First-principles data

1. GeBi2Te4, two-dimensional (2D) nanosheet, in-plane uniaxial ε = -0.5%, ⊥ shortest lattice translation: DFT (PBE) calculated minimum direct energy gap 0.595 eV
2. trigonal titanium dioxide (#152), uniaxial strain ε = +1% along [0001]: GFN1-xTB (tight binding) calculated minimum direct energy gap 3.184 eV [experiment: unstrained TiO2 (anatase, I41/amd): smallest direct gap = 3.98 eV (experiment quoted from earlier work)]